Q: What does DFT-r2SCAN give for LiHgSn2P2 (P-3m1, trigonal)?
A: The formation energy is -0.20 eV/atom.

Task: estimate the rev-vdW-DF2 result for MoTeSe (P31c, trigonal).
Answer: formation energy -0.43 eV/atom

Q: What does r²SCAN+rVV10 give for CsTaMoSe2S2 (Pmm2, orthorhombic) (treated as non-magnetic)?
A: The formation energy is -1.19 eV/atom.

Q: What does DFT-r2SCAN give for BeCN2 (Cmc21, orthorhombic)?
A: The formation energy is -0.59 eV/atom.

Task: estimate the DFT-r2SCAN result for olivine-type Ca2SiS4.
Answer: formation energy -1.77 eV/atom

Task: estimate the DFT-HSE06 result for Ag2Au4Ga3Al3O12 (Pc).
Answer: formation energy -1.45 eV/atom

Q: What does DFT-r2SCAN give for Zr24N31 (R3, rhombohedral)?
A: The formation energy is -1.73 eV/atom.

Task: estimate the DFT-r2SCAN result for Ag4AuGa3(SO4)8 (C2/m, monoclinic).
Answer: formation energy -1.29 eV/atom

Task: estimate the r²SCAN+U+rVV10 result for Cu2AlSi4O11(OH) (P1).
Answer: formation energy -2.50 eV/atom

Task: estimate the DFT-r2SCAN result for Nb4N5 (P-3m1, trigonal).
Answer: formation energy -1.09 eV/atom

Q: What does DFT-HSE06 give for AgCuBeSiTe4 (I-4, tetragonal)?
A: The formation energy is -0.22 eV/atom.

Q: What does r²SCAN+rVV10 give for NaHf8BeTe4 (I-4, tetragonal)?
A: The formation energy is -0.40 eV/atom.

Q: What does DFT-r2SCAN give for Os3Ir7Al11 (Cmmm, orthorhombic)?
A: The formation energy is -0.91 eV/atom.

Q: What does DFT-r2SCAN give for ErBO3 (R-3c, rhombohedral)?
A: The formation energy is -3.38 eV/atom.

Task: estimate the r²SCAN+rVV10 result for Ag2HgGeTe2S2 (C2, monoclinic).
Answer: formation energy -0.17 eV/atom

Q: What does r²SCAN+rVV10 give for CdZnS2 (Pna21)?
A: The formation energy is -0.88 eV/atom.

Q: What does DFT-PBEsol give for vasilite (Pd16S7)?
A: The formation energy is -0.32 eV/atom.
Measurements on it find a formation enthalpy of -579 kJ/mol (give or take 0.016, at 298 K, by high-temperature mixing calorimetry).

Q: What does DFT-r2SCAN give for ZrGeO4 (I41/a)?
A: The formation energy is -2.80 eV/atom.

Task: estimate the DFT-r2SCAN result for SnHPO3 (P-1, triclinic).
Answer: formation energy -1.60 eV/atom

Q: What does DFT-r2SCAN give for Lu2O2(O2) (C2/m, monoclinic)?
A: The formation energy is -3.20 eV/atom.

Task: estimate the DFT-r2SCAN result for NaW5ReAsTe7 (P1, triclinic).
Answer: formation energy -0.16 eV/atom

Task: estimate the r²SCAN+U+rVV10 result for WMo2O8 (C2/m, monoclinic).
Answer: formation energy -1.90 eV/atom

Q: What does r²SCAN+rVV10 give for Pd2CuAg (P4/mmm, tetragonal)?
A: The formation energy is -0.08 eV/atom.

Task: estimate the DFT-HSE06 result for Zn4Be2As3N9 (P21, monoclinic).
Answer: formation energy -0.19 eV/atom

Task: estimate the DFT-r2SCAN result for GdBiO3 (P21/m, monoclinic).
Answer: formation energy -2.50 eV/atom

Task: estimate the DFT-r2SCAN result for Gd16MnSi7O40 (P1, triclinic).
Answer: formation energy -3.50 eV/atom

Q: What does DFT-r2SCAN give for MgZn2O3 (P61, hexagonal)?
A: The formation energy is -2.06 eV/atom.

Task: estimate the DFT-HSE06 result for K2MgSnO4 (Pc, monoclinic).
Answer: formation energy -1.88 eV/atom

Q: What does r²SCAN+rVV10 give for NaLiAl3SbTe4 (P1, triclinic)?
A: The formation energy is -0.65 eV/atom.

Task: estimate the DFT-r2SCAN result for TaNb2O6 (P21/c, monoclinic).
Answer: formation energy -2.82 eV/atom

Q: What does DFT-r2SCAN give for Sr2VSbO6 (Cmc21)?
A: The formation energy is -2.70 eV/atom.

Task: estimate the DFT-r2SCAN result for La3Nb4C7 (Immm, orthorhombic) (treated as non-magnetic).
Answer: formation energy -0.44 eV/atom